Calculated properties

(11-20)-oriented CuPt-ordered Ga2PAs surface, 6.0 Å film by HSE06@PBE → theoretical band-gap energy 1.0 eV; vs experimental value: bulk Ga2PAs (alloy, F-43m): band gap = 2.0 eV (300 K)
α-cristobalite GeO2 by DFT-PBEsol → theoretical band-gap energy 3.1 eV; vs experimental value: GeO2 (rutile, P42/mnm): band gap = 4.68 eV